Calculated properties

MgRhF₆ (R-3, No. 148) by DFT (r2SCAN) -> elastic stiffness constant C15 -0.8 GPa
NbMo₄ (C2/m, No. 12) by DFT (r2SCAN) -> elastic stiffness constant C46 -32.2 GPa
C6H8Ag2N4O6S (P-1) by r²SCAN+rVV10 -> elastic stiffness constant C45 -1.1 GPa, elastic stiffness constant C46 -0.8 GPa, elastic stiffness constant C56 3.9 GPa
Sr₈GaAl₂ (C2/m, No. 12) by DFT (r2SCAN) -> elastic stiffness constant C11 32.4 GPa, elastic stiffness constant C12 12.1 GPa, elastic stiffness constant C13 9.5 GPa, elastic stiffness constant C22 43.6 GPa, elastic stiffness constant C23 13.4 GPa, elastic stiffness constant C33 36.3 GPa
ZnNiP₂O₇ (P-1, No. 2) by r²SCAN+U -> elastic stiffness constant C24 13.0 GPa, elastic stiffness constant C25 -2.3 GPa, elastic stiffness constant C26 12.9 GPa, elastic stiffness constant C34 3.1 GPa, elastic stiffness constant C35 -24.0 GPa, elastic stiffness constant C36 2.7 GPa
La₃IrPt₂Sn₃ (P-62m, No. 189) by DFT (r2SCAN) -> elastic stiffness constant C11 161 GPa, elastic stiffness constant C12 59.9 GPa, elastic stiffness constant C13 82.4 GPa, elastic stiffness constant C33 181 GPa, elastic stiffness constant C44 53.0 GPa
La2ZnGe (P21/m) by DFT (r2SCAN) -> elastic stiffness constant C44 45.3 GPa, elastic stiffness constant C55 24.5 GPa, elastic stiffness constant C66 24.4 GPa, elastic stiffness constant C15 2.3 GPa, elastic stiffness constant C25 0.8 GPa, elastic stiffness constant C35 2.1 GPa
TmZn (Pm-3m) by DFT (r2SCAN) -> elastic stiffness constant C11 107 GPa, elastic stiffness constant C12 54.6 GPa, elastic stiffness constant C44 56.3 GPa [measured: C11 = 103 GPa (300 K), C12 = 55.23 GPa (300 K), C44 = 52.2 GPa (300 K)]
BaTh₂S₅ (P2₁/c, No. 14) by r²SCAN+rVV10 -> elastic stiffness constant C11 133 GPa, elastic stiffness constant C12 52.6 GPa, elastic stiffness constant C13 49.2 GPa, elastic stiffness constant C22 121 GPa, elastic stiffness constant C23 42.1 GPa, elastic stiffness constant C33 102 GPa
BaLaAgTeS₂ (Cmcm, No. 63) by r²SCAN+rVV10 (remark: elastically unstable) -> elastic stiffness constant C44 -17.3 GPa, elastic stiffness constant C55 22.3 GPa, elastic stiffness constant C66 31.1 GPa
Pd4AgSn (C2/m) by DFT (r2SCAN) -> elastic stiffness constant C46 -3.4 GPa
PbCuAsO4 (P-1) by DFT (r2SCAN) -> elastic stiffness constant C11 74.5 GPa, elastic stiffness constant C12 37.3 GPa, elastic stiffness constant C13 26.7 GPa, elastic stiffness constant C22 70.2 GPa, elastic stiffness constant C23 15.0 GPa, elastic stiffness constant C33 60.1 GPa
BaAu₄Zn₆ (P-6m2, No. 187) by DFT (r2SCAN) -> elastic stiffness constant C11 111 GPa, elastic stiffness constant C12 81.8 GPa, elastic stiffness constant C13 75.0 GPa, elastic stiffness constant C33 119 GPa, elastic stiffness constant C44 23.0 GPa
CsFe₂P₅O₁₆ (Pc, No. 7) by r²SCAN+U -> elastic stiffness constant C11 92.8 GPa, elastic stiffness constant C12 30.4 GPa, elastic stiffness constant C13 28.1 GPa, elastic stiffness constant C22 111 GPa, elastic stiffness constant C23 23.8 GPa, elastic stiffness constant C33 105 GPa
Ca3Y4S8 (C2/m) by DFT (r2SCAN) -> elastic stiffness constant C44 34.1 GPa, elastic stiffness constant C55 36.4 GPa, elastic stiffness constant C66 36.6 GPa, elastic stiffness constant C15 -2.8 GPa, elastic stiffness constant C25 0.5 GPa, elastic stiffness constant C35 -2.4 GPa
Hf₂Co₃CuAl₂ (P3m1, No. 156) by DFT (r2SCAN) -> elastic stiffness constant C11 251 GPa, elastic stiffness constant C12 82.7 GPa, elastic stiffness constant C13 89.8 GPa, elastic stiffness constant C33 259 GPa, elastic stiffness constant C44 72.4 GPa, elastic stiffness constant C14 3.1 GPa
PdGeS3 (C2/m) by r²SCAN+rVV10 -> elastic stiffness constant C11 35.7 GPa, elastic stiffness constant C12 10.0 GPa, elastic stiffness constant C13 12.2 GPa, elastic stiffness constant C22 155 GPa, elastic stiffness constant C23 19.8 GPa, elastic stiffness constant C33 34.5 GPa
Sc2Fe3Ga4 (Fmmm) by DFT (r2SCAN) -> elastic stiffness constant C44 63.4 GPa, elastic stiffness constant C55 14.3 GPa, elastic stiffness constant C66 58.5 GPa
Ca₂Pt₃ZnGa₄ (P-4m2, No. 115) by DFT (r2SCAN) -> elastic stiffness constant C11 122 GPa, elastic stiffness constant C12 74.3 GPa, elastic stiffness constant C13 98.1 GPa, elastic stiffness constant C33 156 GPa, elastic stiffness constant C44 27.6 GPa, elastic stiffness constant C66 23.9 GPa
NaBa₄Al₂B₈O₁₈Cl₃ (P4₂nm, No. 102) by DFT (r2SCAN) -> elastic stiffness constant C11 126 GPa, elastic stiffness constant C12 24.3 GPa, elastic stiffness constant C13 29.7 GPa, elastic stiffness constant C33 141 GPa, elastic stiffness constant C44 40.6 GPa, elastic stiffness constant C66 17.3 GPa
La8Ir3PtTe4 (R-3m) by r²SCAN+rVV10 -> elastic stiffness constant C11 106 GPa, elastic stiffness constant C12 43.8 GPa, elastic stiffness constant C13 51.2 GPa, elastic stiffness constant C33 109 GPa, elastic stiffness constant C44 29.4 GPa, elastic stiffness constant C14 -9.4 GPa
KCu₄As₂ (R-3m, No. 166) by DFT (r2SCAN) -> elastic stiffness constant C11 137 GPa, elastic stiffness constant C12 78.1 GPa, elastic stiffness constant C13 23.6 GPa, elastic stiffness constant C33 76.5 GPa, elastic stiffness constant C44 20.7 GPa, elastic stiffness constant C14 16.6 GPa
YNbB3 (P21/m) by DFT (r2SCAN) -> elastic stiffness constant C46 15.5 GPa
SrSi(AsO₄)₂ (C2/m, No. 12) by DFT (r2SCAN) -> elastic stiffness constant C46 -16.5 GPa
Au₈In₂Bi (P-1, No. 2) by DFT (r2SCAN) -> elastic stiffness constant C11 76.6 GPa, elastic stiffness constant C12 69.8 GPa, elastic stiffness constant C13 72.8 GPa, elastic stiffness constant C22 164 GPa, elastic stiffness constant C23 91.2 GPa, elastic stiffness constant C33 125 GPa
SrCa₃Cu₄ (P3m1, No. 156) by r²SCAN+rVV10 -> elastic stiffness constant C11 64.6 GPa, elastic stiffness constant C12 30.2 GPa, elastic stiffness constant C13 15.9 GPa, elastic stiffness constant C33 37.2 GPa, elastic stiffness constant C44 9.1 GPa, elastic stiffness constant C14 0.2 GPa
Ti₃Ir₂Cu (Cmmm, No. 65) by DFT (r2SCAN) -> elastic stiffness constant C11 344 GPa, elastic stiffness constant C12 120 GPa, elastic stiffness constant C13 158 GPa, elastic stiffness constant C22 344 GPa, elastic stiffness constant C23 157 GPa, elastic stiffness constant C33 340 GPa
barium zinc germanate (P6₃, No. 173) by DFT (r2SCAN) -> elastic stiffness constant C11 119 GPa, elastic stiffness constant C12 71.3 GPa, elastic stiffness constant C13 51.1 GPa, elastic stiffness constant C33 112 GPa, elastic stiffness constant C44 33.7 GPa
Ca₃Co₂Si₄O₁₄ (Cm, No. 8) by r²SCAN+U -> elastic stiffness constant C46 12.6 GPa
Sr5Mg4In4 (I4/m) by DFT (r2SCAN) -> elastic stiffness constant C11 33.7 GPa, elastic stiffness constant C12 27.3 GPa, elastic stiffness constant C13 24.6 GPa, elastic stiffness constant C33 51.3 GPa, elastic stiffness constant C44 23.3 GPa, elastic stiffness constant C66 20.4 GPa
Zr₂Rh₅Sn (Pbam, No. 55) by DFT (r2SCAN) -> elastic stiffness constant C44 117 GPa, elastic stiffness constant C55 120 GPa, elastic stiffness constant C66 73.3 GPa
La₂AlSi₂ (P4/mbm, No. 127) by DFT (r2SCAN) -> elastic stiffness constant C11 87.4 GPa, elastic stiffness constant C12 39.1 GPa, elastic stiffness constant C13 59.4 GPa, elastic stiffness constant C33 146 GPa, elastic stiffness constant C44 77.3 GPa, elastic stiffness constant C66 55.3 GPa